crystal; space group; system; measured; functional; volume per atom [Å³ per atom]
InAlAsSb; #6; -; -; DFT (PBEsol); 28.4
Be₃In; #187; -; -; PET-OMAD-S (machine-learned potential); 13.1
2H-CuInO2; P63/mmc; -1% biaxial strain in the (0001) plane; unstrained CuInO2 (R-3m): volume 13.60 Å³/atom (diffraction); PET-OMAD-S (machine-learned potential); 13.5
PtCu₂; #12; under biaxial strain of +3% in the (001) plane; -; MEAM (force field); 13.4